DFT results

DFT (r2SCAN) gives ScZrGe4 (F-43m) a V/N of 19 Å³ per atom.
When LaSe (Fm-3m) is measured, the volume is 27.60 Å³/atom (diffraction). DFT (LDA) predicts that rock-salt LaSe (Fm-3m) has a V/N of 27 Å³ per atom.
In the lab, Cu3VS4 (P-43m) shows a volume of 19.59 Å³/atom (diffraction). revTPSS predicts that Cu3VS4 (P-43m) has a V/N of 18 Å³ per atom.
SevenNet-0 (machine-learned potential) predicts that MgLu2SiO6 (I4/m) has a V/N of 10 Å³ per atom.
DFT (r2SCAN) gives Ag5Cu3 (P4/mmm) (+1.5% uniaxial strain along [110]) a V/N of 15 Å³ per atom.
MACE-MPA-0 (machine-learned potential) predicts that ScAlN2 (R-3m) has a V/N of 10 Å³ per atom.
DFT-PBEsol predicts that YSc2AlN4 (R-3m) (-0.8% biaxial strain in the (10-10) plane) has a V/N of 11 Å³ per atom.
DFT-PBEsol predicts that BaSnN2 (I-42d) has a V/N of 18 Å³ per atom.
SOGGA11 gives SnHg3ZnTe5 (R3m) a V/N of 39 Å³ per atom.
In the lab, unstrained LiNbO3 (R-3) shows a volume of 11.26 Å³/atom (diffraction). DFT-PBEsol gives ilmenite-type LiNbO3 (R-3) (+1% biaxial strain in the (11-20) plane) a V/N of 11 Å³ per atom.
DFT (r2SCAN) gives KAgAlGaS4 (I-4) a V/N of 24 Å³ per atom.
DFT-PBEsol gives ScAl2N3 (P-6m2) (+0.75% uniaxial strain along [1-100]) a V/N of 11 Å³ per atom.
DFT-PBEsol gives LaPt (P63/mmc) a V/N of 26 Å³ per atom.
hybrid DFT (HSE06) predicts that Ge4C (R3m) (+2% biaxial strain in the (0001) plane) has a V/N of 19 Å³ per atom.
DFT (r2SCAN) predicts that Sr6Mg3ZnCu2 (Cmmm) has a V/N of 32 Å³ per atom.
rigid-ion Morse (force field) predicts that Mg4ZnO5 (Immm) (-1% biaxial strain in the (010) plane) has a V/N of 9 Å³ per atom.
Experiment gives unstrained AlN (P63mc) a volume of 10.43 Å³/atom (diffraction). PBEsol+D3(BJ) predicts that AlN (F-43m) (+1.5% uniaxial strain along [001]) has a V/N of 10 Å³ per atom.
AM05 predicts that BaSrLuAsO6 (F-43m) has a V/N of 13 Å³ per atom.
DFT-PBEsol gives Y2ZrInN (P4/mmm) a V/N of 20 Å³ per atom.
SevenNet-l3i5 (machine-learned potential) predicts that MgScZn2 (Fm-3m) has a V/N of 18 Å³ per atom.
PET-OMat-S (machine-learned potential) gives MgCdTe2 (R3m) a V/N of 35 Å³ per atom.
DFT-PBEsol gives Mg2La3In (P4/mmm) a V/N of 30 Å³ per atom.
rigid-ion Morse (force field) gives LN-type ZnTiO3 (-0.8% uniaxial strain along [1-100]) a V/N of 10 Å³ per atom.
DFT (r2SCAN) predicts that LaPtGe2Si (I4mm) has a V/N of 20 Å³ per atom.
DFT-PBEsol gives Si3C (R3m) a V/N of 14 Å³ per atom.
PET-OMat-S (machine-learned potential) gives Al2SbAs (P-4m2) (4 + 4 superlattice) a V/N of 27 Å³ per atom.
PET-OMAD-S (machine-learned potential) predicts that Ba6ZrSe8 (Fm-3m) has a V/N of 36 Å³ per atom.
PET-MAD-S 1.6 (machine-learned potential) gives TaNbInC (P-6m2) a V/N of 16 Å³ per atom.
PET-OMAD-S (machine-learned potential) predicts that W2Mo4RuRh (Pmmm) has a V/N of 15 Å³ per atom.
DFT (r2SCAN) gives Ca6SeSTe4 (C2/m) a V/N of 30 Å³ per atom.
MS1 gives BaSrPdAg (Amm2) (-2% biaxial strain in the (001) plane) a V/N of 31 Å³ per atom.
DFT (r2SCAN) gives ZnCdHg2SeTe3 (Pmm2) a V/N of 32 Å³ per atom.